Computed values

Task: estimate the Boltzmann equation in PET-MAD, on a structure that the potential relaxed and DFT didn't result for Be2BaP2 in P-3m1, trigonal (temperature: 300, grain: 50).
Answer: κ_C/(κ_P + κ_C) at 300 K (phonon BTE, ML potential) 1.08 %, four-phonon scattering fraction for heat-carrying phonons at 300 K (BTE, MLIP) 4.4 %, mean free path above which phonons carry half of the heat at 300 K (Boltzmann transport, machine-learned potential) 28.8 nm, a-axis lattice thermal conductivity at 300 K (BTE, machine-learned potential) 11.36 W m⁻¹ K⁻¹, lattice thermal conductivity along the b axis at 300 K from the Boltzmann transport equation with a machine-learning potential 11.36 W m⁻¹ K⁻¹ and c-axis lattice thermal conductivity at 300 K from the Boltzmann transport equation with a machine-learned potential 9.39 W m⁻¹ K⁻¹

Task: estimate the r2SCAN+rVV10 result for AgRe2B3 in P-3m1, trigonal.
Answer: E_f -0.3 eV atom⁻¹

Task: estimate the r2SCAN+rVV10 result for Sn2SbAs3 (130) in Imm2, orthorhombic.
Answer: γ_surf 0.5 J/m²

Q: What does HSE give for Al3GaN4 in P-4m2, tetragonal?
A: The atomic volume is 11 Å³ per atom.

Task: estimate the r2SCAN+rVV10 result for In3Bi2Sb4S12Cl3 in C2/m, monoclinic.
Answer: bulk modulus 41 GPa

Q: What does r²SCAN give for Al3SrTlO6 in P-43m, cubic?
A: The net spin moment is 0.0 μB per atom.

Q: What does r²SCAN give for Cu2SrSi2 in I4/mmm, tetragonal?
A: The atomic volume is 17 Å³ per atom.
In experiments on it, the volume is 17.64 Å³/atom (diffraction).

Q: What does Boltzmann equation in PET-OMat, on a structure that the potential relaxed and DFT didn't give for BaLa2CuO5 in Pnma (temperature: 300)?
A: The mean LTC at 300 K (phonon Boltzmann equation, machine-learned force field) is 1.27 W m⁻¹ K⁻¹, the lattice thermal conductivity (LTC) along the highest-LTC direction, MLFF-based BTE, 300 K is 1.51 W m⁻¹ K⁻¹, the phonon thermal conductivity κ_ph in the direction where it is lowest, from the Boltzmann equation with an ML potential at 300 K is 1.01 W m⁻¹ K⁻¹, the highest-to-lowest directional ratio of lattice thermal conductivity κ_l at 300 K obtained by solving the BTE with a machine learning potential (MLP) is 1.50, the direction-averaged LTC in the isotopically pure limit at 300 K (MLP-based phonon BTE) is 1.27 W m⁻¹ K⁻¹ and the average fractional linewidth Γ/ω at T = 300 K from the phonon BTE with an ML potential is 5.64 %.

Task: estimate the r2SCAN+U result for BaNi7Al4Ti2O18 in P-1.
Answer: E_f -2.4 eV atom⁻¹

Q: What does HSE give for SnLu4Ge2O12 in Cm, monoclinic?
A: The E_f is -2.8 eV atom⁻¹.

Q: What does r²SCAN give for Ta4N5 in I4/m, tetragonal?
A: The rigidity modulus is 182 GPa and the Young modulus is 458 GPa.

Q: What does Boltzmann equation in the hybrid HSE06 give for SnWMo2O8 in P-1?
A: The coherence (tunnelling) conductivity normalised to total κ_L at 300 K (HSE06 + BTE) is 2.25 % and the average phonon linewidth-to-frequency ratio at 300 K from the Boltzmann transport equation with HSE06 is 0.86 %.